{"formula": "B35 iron germanide", "case": "spins ferromagnetic", "xc": "GGA-PBEsol", "magnetization M [μB per atom]": 0.7, "expt.": "FeGe (P213): net moment = 0.5 μB/atom (on a bulk sample)"}
{"formula": "Ta2CN", "sg": "#156", "case": "-3% biaxial strain in the (0001) plane, other dimensions held", "xc": "optB86b-vdW", "density of states N(E) averaged over approximately EF ± 0.2 eV [states/eV per atom]": 0.533, "Fermi velocity averaged over the Fermi surface [10⁵ m/s]": 3.832}
{"formula": "strontium aluminum titanium oxide (SrAl2TiO6)", "sg": "#121", "xc": "MS2", "calculated minimum vertical band gap [eV]": 1.965}
{"formula": "titanium vanadium silicide (TiV4Si3)", "sg": "#140", "case": "+3% biaxial strain in the (001) plane", "xc": "r²SCAN", "volume [A^3/atom]": 14}